Computed values

Formula  Space group  Case  Functional  Remark  Cell volume per atom [A^3/atom]  experimental value
tausonite (SrTiO₃)  -  +3% biaxial strain in the (001) plane  r²SCAN  -  12.5  unstrained SrTiO3 (Pm-3m): volume = 11.91 Å³/atom (diffraction)
δ′-NbN  -  at 5 GPa  PET-OMAD-S (machine-learned potential)  -  10.3  NbN (P63/mmc) at ambient pressure: volume = 10.55 Å³/atom (diffraction)
LiFeS2O8  C2/m  at 2 GPa  GGA-PBEsol  -  10.7  -
Zn₂SiO₄-II  -  -3% biaxial strain in the (001) plane  GGA-PBEsol  -  11.0  unstrained Zn2SiO4 (R-3): volume = 12.46 Å³/atom (diffraction)
ilmenite-type ZnSnO₃  R3̄, rhombohedral  +0.5% biaxial strain in the (0001) plane  PET-OMat-S (machine-learned potential)  -  12.0  -
tetragonal CoCuAl₃  I4mm, tetragonal  -2% biaxial strain in the (001) plane  CHGNet 0.3.0 (machine-learned potential)  -  13.1  -
tetragonal Ti₈N₅  P4̄m2, tetragonal  -0.75% biaxial strain in the (100) plane  GFN1-xTB (tight binding)  -  11.2  -
cubic GaAl₃N₄  P4̄3m, cubic  -2% biaxial strain in the (001) plane  WC  -  10.5  -
trigonal Co₃Pt₄Sn₄  P3m1, trigonal  -  SevenNet-0 (machine-learned potential)  -  16.8  -
δ-AuSn  -  -  r²SCAN  -  23.0  volume = 22.35 Å³/atom (diffraction)
SnSi4Ge11  Pm  +1% biaxial strain in the (010) plane  MACE-MPA-0 (machine-learned potential)  -  23.6  -
monoclinic Fe₃CoS₂Se₂  Pm, monoclinic  -2% uniaxial strain along [100]  GGA-PBEsol  -  12.9  -
GaBSb2  C2/m  -  GGA-PBE  -  20.3  -
GeSi3O8  R3m  -  GGA-PBEsol  -  18.3  -
Li2BiNbO6  P4/m  at 16 GPa  r²SCAN+SOC  -  11.0  -
AuBe5-type ZrNi5  F-43m  -  PET-OMat-S (machine-learned potential)  -  12.4  -
hexagonal CSi₅  P6̄m2, hexagonal  -  GGA-PBEsol  -  16.5  -
B20 CoGe  -  -  PET-OMAD-S (machine-learned potential)  -  11.9  -
monoclinic AlGa₃N₂AsP  Cm, monoclinic  -  GGA-PBE  -  16.1  -
MnFe2Ni3  Pmmm  -1.5% biaxial strain in the (100) plane  PET-OMat-S (machine-learned potential)  -  11.1  -
orthorhombic CsAu₂Cl₃  Cmcm, orthorhombic  -  rev-vdW-DF2  doubtful: it relaxed to a cell whose proportions differ from the given one's by over 8%  29.5  -
rhombohedral NaInO₂  R3̄m, rhombohedral  -  PET-OMat-S (machine-learned potential)  -  12.9  -
MgNi3O4  R-3m  +1.2% biaxial strain in the (11-20) plane  GGA-PBEsol  -  9.0  -
α-Sn  Fd3̄m, cubic  -  GGA-PBE  -  36.9  volume = 34.19 Å³/atom (diffraction)
alpha-cristobalite GeO₂  -  -1.6% biaxial strain in the (001) plane  GGA-PBE  -  15.3  unstrained GeO2 (P42/mnm): volume = 9.23 Å³/atom (diffraction)
B1 InN  -  -  GGA-PBE  -  13.1  InN (P63mc): volume = 15.39 Å³/atom (diffraction)
orthorhombic HfSi₂O₆  C222, orthorhombic  at 12 GPa  GGA-PBE  -  15.1  -
willemite-II Si₃N₄  -  +2.4% uniaxial strain along [001]  PET-MAD-S 1.6+D3(BJ) (machine-learned potential)  -  9.5  unstrained Si3N4 (P63/m): volume = 10.39 Å³/atom (150 K, diffraction)
orthorhombic AuNi₂Sn  Ama2, orthorhombic  -  GGA-PBEsol  -  14.5  -
ScTaO4  I-4m2  -  WC  -  13.1  -
monoclinic Na₂MgGeO₄  C2/m, monoclinic  -3% biaxial strain in the (001) plane  GGA-PBEsol  -  9.8  -
monoclinic CaZrNi₄Ge₄  C2/m, monoclinic  -0.5% biaxial strain in the (100) plane  GGA-PBEsol  -  15.1  -